Calculated properties

crystal  symmetry  system  theory  result  experimental value
copper monoxide (CuO)  P4₂/mmc, #131  (001) plane strained biaxially by -2.25%  MACE-MPA-0 (machine-learned potential)  average volume per atom 10.9 Å³/atom  unstrained CuO (C2/c): volume 10.13 Å³/atom (diffraction)
SrAl₂PbO₆  R32, #155  pressurized to 12 GPa  PBEsol  cell parameter a 5.217 Å; c lattice constant 12.73 Å; mass density 7.385 g/cc; average nearest-neighbor distance 1.944 Å; mean bond length between the Pb site and its 3 nearest neighbours 2.146 Å  -
dibarium titanate (Ba₂TiO₄)  I4/mmm, #139  -  PBE  average volume per atom 15.8 Å³/atom  Ba2TiO4 (P21/c): volume 17.61 Å³/atom (diffraction)
ordered Ta₀.₂₅Nb₀.₇₅P  Pmm2, #25  -  MACE-MPA-0+D3(BJ) (machine-learned potential)  bulk modulus 264 GPa  -